## Nb3PdO8 in Cm, monoclinic
DFT-PBEsol results
calculated band gap Eg: 0.00 eV

## SnGeSe in P4/nmm, tetragonal
DFT-r2SCAN results
calculated band gap Eg: 0.00 eV

## LiY2Cu2 in P4/mbm, tetragonal, at 8 GPa
HISS results
calculated band gap Eg: 0.00 eV

## Mg5CdS2Se4 in P1, triclinic
revM11 results
calculated band gap Eg: 8.10 eV

## Y2Ni4AlGe3 in P-4m2, tetragonal
DFT-HSE06 results
calculated band gap Eg: 0.00 eV

## CsLaPbF6 in P321, trigonal, P3 order with 40% unlike pairs
TASK results
calculated band gap Eg: 6.92 eV

## Ga2Mg5Bi in I4/mmm, tetragonal
DFT-PBEsol results
calculated band gap Eg: 0.00 eV

## WCo3 in Pm-3n, cubic, spins ferromagnetic
AM05 results
calculated band gap Eg: 0.00 eV

## Rb2O8IBr in I-4m2, tetragonal, at 5 GPa
DFT-r2SCAN results
calculated band gap Eg: 3.18 eV

## U2RhIn8 in P4/mmm, tetragonal
DFT-HSE06 results
remark: not the ground state
calculated band gap Eg: 0.00 eV
experiment: band gap 0 eV (a metal, no gap)

## C4H10N2O2 in Pnma, orthorhombic
revPBE0 results
calculated band gap Eg: 7.00 eV

## CaTiIrAl in P4/nmm, tetragonal, -0.5% biaxial strain in the (110) plane
DFT (LDA) results
calculated band gap Eg: 0.00 eV

## RbCuF6 in R-3m, rhombohedral
DFT-HSE06 results
calculated band gap Eg: 2.54 eV

## Sc2OS2 in P4/nmm, +3.6% biaxial strain in the (001) plane, other dimensions held
DFT-HSE06 results
calculated band gap Eg: 0.93 eV

## Co6HfZrTiSi6 in Fmm2, orthorhombic
DFT-HSE06 results
calculated band gap Eg: 0.00 eV

## GeS2 in I-42d, tetragonal, -1.5% uniaxial strain along [001]
DFT-r2SCAN results
calculated band gap Eg: 2.98 eV
experiment: unstrained GeS2 (amorphous): optical gap 3.07 eV

## Bi4Se3Te3 in R3m, +1.6% uniaxial strain along [11-20]
HSE06+D3 results
calculated band gap Eg: 0.60 eV

## Ta4CoW5 in P4/mmm, tetragonal
r2SCAN+rVV10 results
calculated band gap Eg: 0.00 eV

## A15 V3Ir in Pm-3n, -1.2% biaxial strain in the (110) plane
DFT-PBEsol results
calculated band gap Eg: 0.00 eV
experiment: unstrained V3Ir (A15, Pm-3n): band gap 0 eV (a metal, no gap)

## NbAlF3 in Pm-3m, cubic, on the lattice of NbGaF3
vdW-DF3-opt1 results
calculated band gap Eg: 0.00 eV

## AgPb2GaS4 in Pmn2_1, orthorhombic
TASK results
calculated band gap Eg: 2.38 eV

## Sr3PtAl2InGe2 in Amm2, orthorhombic
DFT-r2SCAN results
calculated band gap Eg: 0.00 eV

## MgTiCu4 in F-43m, cubic
PBEsol+DMFT results
calculated band gap Eg: 0.00 eV

## Co8P8Te5Se3 in P1, triclinic, -3% biaxial strain in the (001) plane
DFT-HSE06 results
calculated band gap Eg: 1.11 eV